Formula; Space group; System; Theory; Remark; Result; expt.
double perovskite Ba2CdReO6; -; -; MACE-MPA-0 (machine-learned potential); -; "G_Hill 48.47 GPa; polycrystalline Young's modulus (Hill) 127.2 GPa; elastic stiffness c11 185.3 GPa; elastic stiffness c12 76.71 GPa; elastic stiffness c44 44.93 GPa; ν_VRH 0.312"; -
Co6Ag; C2/m; -; DFT (r2SCAN); -; E_f 0.2 eV atom⁻¹; -
orthorhombic C3 Ta1 Ti3; Cmcm, no. 63; -; DFT (r2SCAN); -; "DOS near E_F (about ±0.4 eV) 0.344 states/eV per atom; G_Hill 145.6 GPa; polycrystalline Young's modulus (Hill) 362.2 GPa; ν_VRH 0.244; v_L (polycrystal) 7.641 km/s; polycrystalline shear wave velocity 4.447 km/s"; -
trigonal Bi3 Sb2 Sc1 Se9; P3m1, no. 156; -; DFT (r2SCAN); doubtful: it includes the strain energy of another functional's geometry; E_f -0.6 eV atom⁻¹; -
PbAuF5; P-1; -; hybrid DFT (HSE06); -; calculated band gap 2.3 eV; -
YRu2Cd3; P6/mmm; -; rev-vdW-DF2; -; DOS near E_F (about ±0.2 eV) 1.067 states/eV per atom; -
inverse Heusler Mn2CoGe; F-43m; +3.6% uniaxial strain along [110], other dimensions held; DFT (r2SCAN); -; net magnetization 1.9 Bohr magnetons per atom; unstrained Mn2CoGe (F-43m): saturation moment per atom = 0.7475 μB (polycrystal, 5 K, SQUID)
triclinic Al1 P1 Se2 Te2; P1, no. 1; -; hybrid DFT (HSE06); -; E_f -0.3 eV atom⁻¹; -
orthorhombic Al4 As4 P1 Sb1; Imm2, no. 44; under 8 GPa pressure; GFN1-xTB (tight binding); -; volume per atom 21 A^3/atom; -
hexagonal Cl2 F1 La1; P63/mmc, no. 194; ε_biax = -1.6% in the (0001) plane; rev-vdW-DF2; -; volume per atom 24 A^3/atom; -
FeV2S4; C2/m; -; hybrid DFT (HSE06); doubtful: the cell isn't fully relaxed; E_f -1.2 eV atom⁻¹; -
tetragonal As2 Cu2 Pb1; I-42d, no. 122; -; OFR2; -; "power reflection coefficient at 589 nm 44.78 %; refractive index n (λ = 589 nm) 2.529; extinction coefficient at 589 nm 2.422; refractive index n (λ = 193 nm) 1.143; extinction coefficient at 193 nm 2.082"; -
orthorhombic Cs3 H4 Na1 Pd2; Amm2, no. 38; -; vdW-DF3-opt1; -; electron effective mass m* 0.31 m0; -
WPt3; P4/mmm; -; DFT (r2SCAN); -; volume per atom 15 A^3/atom; -
La2NiSb; Pnma; -2% uniaxial strain along [001]; HSEsol; -; volume per atom 27 A^3/atom; -
CuAu-ordered InGaP2; P-4m2; -2.4% biaxial strain in the (001) plane; GFN1-xTB (tight binding); -; volume per atom 24 A^3/atom; -